First-principles data

With DFT (PBEsol), we obtain for Ag3 Mo1 Ru3 W1 [Amm2, #38] (keeping the WMoRu$_3$Ir$_3$ lattice) an electron-phonon coupling constant λ of 0.364 and an electrons' mean free path at 300 K of 4.955 nm.
With MN12-SX, we obtain for ScY2Ga2N5 [R3m] a calculated band gap of 2.39 eV.
Calculations on CsSnFBr2 [P21/m] (at 6 GPa) with PBEsol+D3(BJ) (remark: without LO-TO splitting) yield a top optical phonon of 436 cm-1.
Calculations on C1 Mg1 Y3 [Pm$\bar{3}$m, #221] (uniaxial strain ε = +3% along [110]) with HISS+SOC yield a lowest optical phonon at the zone centre (negative if imaginary) of 99.10 cm⁻¹.
With PBEsol+D3, we obtain for ordered CaCd$_{0.5}$Zn$_{1.5}$Te$_3$ [P3m1, #156] a volume of 32.1 Å³/atom.
With SevenNet-l3i5 (machine-learned potential), we obtain for BeHg4S3Te2 [R3m] a volume of 28.0 Å³/atom.
Calculations on Ta3Mo5 [P-4m2] with DFT (PBEsol) yield an elastic constant C33 of 437.4 GPa, an elastic constant C44 of 89.48 GPa, a Poisson's ratio (Hill average) of 0.320, a longitudinal speed of sound in a polycrystal of 5.472 km/s, a transverse speed of sound in a polycrystal of 2.815 km/s and an elastic Debye temperature of 371.9 K.
With DFT (LDA), we obtain for C5 Mo2 Ti1 W2 [P3m1, #156] a net moment of 0.00 μB/atom.
With SCAN+rVV10, we obtain for C15 TaV$_2$ [Fd$\bar{3}$m, #227] ((111)-plane biaxial strain: -1.6%) a volume of 14.5 Å³/atom. As measured, unstrained TaV2 (Fd-3m) has a volume of 15.29 Å³/atom (diffraction).
Calculations on ordered Rb$_{0.5}$K$_{0.5}$TlIn$_2$Te$_2$ [C2/m, #12] (keeping the RbKTl$_2$Au$_4$Te$_4$ lattice) with SevenNet-l3i5 (machine-learned potential) (remark: without LO-TO splitting) yield a top optical phonon of 159 cm-1.
With HSE06+D3(BJ), we obtain for MgVI4 [R-3m] a largest spin moment on one atom of 2.819 μB.
Calculations on B1 Ga2 P3 [P3m1, #156] (uniaxial strain ε = -2.4% along [0001]) with GW (G0W0@HSE06) yield a calculated band gap of 1.86 eV.
With MACE-MPA-0 (machine-learned potential), we obtain for La4 O8 Pt3 [I4/mmm, #139] a volume of 15.2 Å³/atom.
Calculations on Au3 Bi1 Sb2 Sn6 [C2/m, #12] (uniaxial strain ε = +1.5% along [001]) with HISS yield a calculated band gap of 0.00 eV.
Calculations on barium aluminum tantalate [Fm$\bar{3}$m, #225] (uniaxial strain ε = +0.5% along [001]) with DFT (r2SCAN) yield a lowest optical phonon at the zone centre (negative if imaginary) of 139.5 cm⁻¹, a mean lattice thermal conductivity at 300 K of 8.442 W/(m K), a lattice thermal conductivity across the c axis at 300 K of 8.551 W/(m K), a lattice thermal conductivity along the c axis at 300 K of 8.223 W/(m K) and a mean lattice thermal conductivity at 300 K with a single isotope of each element of 8.475 W/(m K).
Calculations on Mg2 O3 S1 Zr1 [Cm, #8] with DFT (PBEsol) yield a bulk modulus of 97 GPa.